Calculated properties

With SevenNet-0 (machine-learned potential), we obtain for hexagonal SnZn2F6 in P-62m, hexagonal a Hill shear modulus of 20.14 GPa, a Hill-averaged Young's modulus of 54.96 GPa, a c11 of 99.03 GPa, a c12 of 62.85 GPa, a c13 of 46.94 GPa and a c33 of 97.69 GPa.

Calculations on tetragonal HfFePd6 in P4/mmm, tetragonal with PET-OMat-S (machine-learned potential) (remark: not the ground state) yield a formation energy per atom of -0.49 eV per atom.

Calculations on tetragonal W8Pt in I4/mmm, tetragonal (at 8 GPa) with GAM yield a D(E) averaged from about 0.2 eV below to about 0.2 eV above E_F of 0.738 states/eV per atom.

Calculations on orthorhombic elemental sulfur in Pnnm, orthorhombic (+1.6% biaxial strain in the (010) plane) with HSE06+D3(BJ) yield a calculated band gap of 3.23 eV. As measured, unstrained S (native sulfur, Fddd) has a band gap of 2.6 eV (approximate).

Calculations on orthorhombic Sc2MnCuSi4 in Amm2, orthorhombic (on the lattice of Sc2MnCuGa4) with GGA-PBEsol yield a ⟨d_NN⟩ of 2.526 Å and an average nearest-neighbor distance at the 12-coordinate Si site of 2.833 Å.

Calculations on tetragonal UGeS in I4/mmm, tetragonal with MACE-MPA-0 (machine-learned potential) (remark: without LO-TO splitting) yield a highest-frequency Γ mode without LO–TO splitting of 255 cm⁻¹.

With HSE, we obtain for La2ScGaO6 in C2/m (on the lattice of La2ScAlO6) a calculated E_g^dir of 5.795 eV and a hole effective mass (harmonic mean over directions) of 1.165 m_0.

Calculations on trigonal PbCd5S4Se2 in P3m1, trigonal with BEEF-vdW yield a volume of 29.3 Å^3/atom.

Calculations on cubic Ru3Ge in Pm-3m, cubic with GGA-PBEsol yield a Θ_D (elastic) of 196.2 K.

With HISS, we obtain for monoclinic VTaSe4 in P2/c, monoclinic a total magnetic moment per atom of 0.33 Bohr magnetons per atom.

With PET-OMat-S (machine-learned potential), we obtain for cubic PtAg3 in Pm-3m, cubic (at 4 GPa) a volume of 16.5 Å^3/atom.

Calculations on orthorhombic BaPd2In5 in Immm, orthorhombic with PET-OMat-S (machine-learned potential) yield a Hill shear modulus of 23.84 GPa, a Hill-averaged Young's modulus of 62.39 GPa, a ν_H of 0.309, a longitudinal sound velocity v_l (polycrystalline) of 3.366 km/s, a v_t (polycrystal) of 1.771 km/s and a Θ_D (elastic) of 201.0 K.

Calculations on rhombohedral In4Al3Sb2As5 in R3m, rhombohedral with r²SCAN yield a volume of 27.9 Å^3/atom.

With GGA-PBEsol, we obtain for monoclinic trizinc diantimonide in C2/m, monoclinic (+1.2% biaxial strain in the (010) plane) (remark: doubtful: the average over energy may be far from the value at the Fermi level itself, and can even change the other way) a D(E) averaged from about 0.2 eV below to about 0.2 eV above E_F of 0.041 states/eV per atom.

Calculations on Mg4Pt2Ag in R-3m (-2.4% biaxial strain in the (0001) plane, other dimensions held) with rev-vdW-DF2 yield a calculated band gap of 0.00 eV.

Calculations on trigonal Sr3Li2Zn2As4 in P-3m1, trigonal with PET-MAD-S 1.6 (machine-learned potential) (remark: without LO-TO splitting) yield a highest-frequency Γ mode without LO–TO splitting of 422 cm⁻¹.

Calculations on tetragonal TaCo2Al5 in I4/mmm, tetragonal (at 6 GPa) with TM yield a volume of 12.9 Å^3/atom.

Calculations on rhombohedral Mn3NiSi4 in R3, rhombohedral with SevenNet-0 (machine-learned potential) yield a formation energy per atom of -0.50 eV per atom.

Calculations on trigonal InSiTe3 in P-31m, trigonal (+1% biaxial strain in the (0001) plane, other dimensions held) with vdW-DF-C09 yield a calculated E_g^dir of 0.714 eV.

Calculations on USb2 in Pnma with LDA (remark: doubtful: it includes the strain energy of another functional's geometry) yield a formation energy per atom of -0.11 eV per atom. Experimentally, USb2 (P4/nmm) has a formation enthalpy of -176 kJ/mol (298 K).

Calculations on orthorhombic tridymite (SiO2) in C2221 (+2% uniaxial strain along [100], other dimensions held) with GGA-PBEsol yield a calculated band gap of 5.57 eV. Experimentally, unstrained SiO2 (phase not stated) has a band gap of 9.0 eV (300 K).

With r²SCAN, we obtain for orthorhombic ordered Cd0.25Zn0.75S0.5Se0.5 in Cmm2, orthorhombic a volume of 22.4 Å^3/atom.

Calculations on orthorhombic ordered Ga0.5Al0.5Bi in Fdd2, orthorhombic with LDA yield a calculated band gap of 0.00 eV.

With LDA, we obtain for tetragonal potassium trifluorocobaltate(II) in P4/mmm, tetragonal (+1.5% uniaxial strain along [001], other dimensions held) a calculated band gap of 0.00 eV.

Calculations on monoclinic Ca2ScAgS4 in P2/m, monoclinic (+2.4% uniaxial strain along [100]) with r²SCAN (remark: doubtful) yield a conduction-band effective mass of 0.61 m_0.

Calculations on NiAs-type titanium(II) telluride in P6_3/mmc, hexagonal with r²SCAN (remark: without LO-TO splitting) yield a highest-frequency Γ mode without LO–TO splitting of 243 cm⁻¹.

Calculations on trigonal MgPbSnTe3 in P3m1, trigonal (+3% uniaxial strain along [0001], other dimensions held) with r2SCANh yield a calculated E_g^dir of 1.245 eV.

Calculations on body-centered cubic germanium in Im-3m, cubic with MS2 yield a volume of 18.0 Å^3/atom. In experiments on Ge (Fd-3m), the volume is 22.64 Å³/atom (298 K, diffraction).

With GGA-PBEsol, we obtain for monoclinic AuAl2S3I in Cm, monoclinic a conduction-band effective mass of 0.20 m_0.

With GGA-PBEsol, we obtain for orthorhombic Mn2Fe3Sn3 in Pmmm, orthorhombic a calculated band gap of 0.00 eV.

With r²SCAN, we obtain for CdH2F4 in Fddd a bulk elastic modulus of 75 GPa.

Calculations on hexagonal ordered Rb2K0.5Na0.5As in P-6m2, hexagonal (on the lattice of Rb4KNaSb2) with LDA yield a calculated band gap of 0.00 eV.